DFT results

| crystal | space group | system | theory | remark | result | measured |
|---|---|---|---|---|---|---|
| In3GaTeSeS2 | P3m1, #156 | 3 + 3 superlattice | r²SCAN+D3(BJ) | - | hole effective mass (harmonic mean over directions) 0.340 mₑ | - |
| Hf6AlSn | Pm-3 | - | PET-OMat-S (machine-learned potential) | - | G_Hill 46.26 GPa; Hill Young's modulus EH 121.2 GPa; elastic stiffness coefficient c11 194.4 GPa; elastic stiffness coefficient c12 61.78 GPa; elastic stiffness coefficient c44 36.23 GPa; highest Γ-point phonon frequency of the simulation cell 227.7 1/cm | - |
| orthorhombic PtGe | - | - | LDA | - | density of states within about 0.4 eV of the Fermi energy 0.294 states/eV per atom | - |
| Al3Ga3P2As2Sb2 | Pc, #7 | 2 + 2 superlattice | r²SCAN+D3(BJ) | doubtful: it includes the strain energy of another functional's geometry | heat of formation -0.38 eV per atom | - |
| BaPbHf2O6 | P4/mmm, #123 | - | GGA-PBEsol | doubtful | hole effective mass (harmonic mean over directions) 1.518 mₑ | - |
| NbSSe | - | atomically thin sheet, two layers, parallel, Se over a hollow | r²SCAN | doubtful | workfunction 5.99 eV | - |
| BAlSbAs | Pm | 1 + 1 superlattice | GGA-PBEsol | - | avg. distance from Sb to its 4 NNs 2.465 Å; avg. distance from As to its 4 NNs 2.297 Å | - |
| zincblende InSb | F-43m, #216 | - | PET-OMat-S (machine-learned potential) | - | HV (empirical estimate) 2.474 GPa; polycrystalline longitudinal sound velocity 3.320 km s⁻¹; transverse sound velocity vt of the polycrystalline aggregate 1.745 km s⁻¹; Debye temperature derived from elastic moduli 175.1 K | Vickers hardness = 2.2 GPa (sphalerite, 50 g load), longitudinal speed of sound = 3.8 km/s, transverse speed of sound = 1.91 km/s (293 K), Debye temperature = 200 K (zincblende, from elastic constants) |
| InGa3As2P2 | Pm, #6 | 2 + 2 superlattice | PBE+D4 | - | volume per atom 22.9 Å³ per atom | - |
| W2TiRuIr4 | Pmm2, #25 | 1 + 1 superlattice | PET-MAD-S 1.6 (machine-learned potential) | - | bulk modulus B0 258 GPa | - |
| VS2 | - | atomically thin sheet, two layers, turned 180°, S over S | LDA | doubtful | interlayer binding energy Eb of the two sheets 0.237 J/m2 | - |
| K2PtC2 | P-3m1, #164 | - | GGA-PBEsol | - | effective mass of electrons 0.24 mₑ | - |
| TiAu | P-6m2, #187 | 3 + 3 superlattice | GGA-PBE | - | volume per atom 17.7 Å³ per atom | TiAu (Pm-3m): volume = 17.23 Å³/atom (diffraction) |
| In2AlGaP2As2 | P1, #1 | 2 + 2 superlattice | MACE-MPA-0 (machine-learned potential) | - | volume per atom 25.1 Å³ per atom | - |
| MgCuO2 | P-6m2, #187 | - | GGA-PBEsol | - | heat of formation -1.65 eV per atom | - |
| BiAsSe2Te | - | sheet | PBE+D3(BJ) | - | heat of formation -0.15 eV per atom | - |